Calculated properties

Formula, Symmetry, System, Functional, Result, measured
orthorhombic silicon disulfide, -, "+2% uniaxial strain along [001], other dimensions held", LC-ωPBE, calculated band gap 9.2 eV, -
Mo3HfN4, "C2/m, No. 12", -2% uniaxial strain along [001], DFT-r2SCAN, "density of states within about 0.2 eV of the Fermi level 0.326 states/eV per atom; energy relative to the unstrained cell 5.917 meV/atom; uniaxial stress, positive in tension -9.057 GPa", -
carbon dioxide-III, -, -, DD-RSH-CAM, calculated smallest direct gap 12.80 eV, -
Mg6SiGe3, "Imma, No. 74", -, SevenNet-l3i5 (machine-learned potential), volume 20 Å³ per atom, -
selenium (Se), "R-3m, No. 166", at 1.5 GPa, DFT (LDA), volume 22 Å³ per atom, "Se (P21/c) at ambient pressure: volume 29.81 Å³/atom (299 K, diffraction)"
Ni5AuPt4, "P4/mmm, No. 123", -, EAM (force field), shear modulus (Hill average) 53.63 GPa; Young's modulus (Hill average) 147.6 GPa; elastic constant C11 284.1 GPa; elastic constant C12 142.0 GPa; elastic constant C13 179.0 GPa; elastic constant C33 218.6 GPa, -
W5TaTi2, "P4_2/mmc, No. 131", -, EAM (force field), lowest optical phonon at the zone centre (negative if imaginary) 101.5 cm⁻¹, -
IrCo3Ti4P4, "P-43m, No. 215", -, GW (G0W0@HSE06), calculated smallest direct gap 1.612 eV; median energy of the optical transitions 4.151 eV, -
AtIBr2, "Cmc2_1, No. 36", -, rev-vdW-DF2, calculated smallest direct gap 0.858 eV, -
MgHg2O3, "Cmc2_1, No. 36", -, DFT-r2SCAN, bulk modulus 104 GPa, -
SrBaO4, "C2/m, No. 12", at 8 GPa, DFT-PBEsol, median energy of the optical transitions 9.795 eV, -
GaTlLi2Se2Te2, "P1, No. 1", -, DFT-PBEsol, volume 28 Å³ per atom, -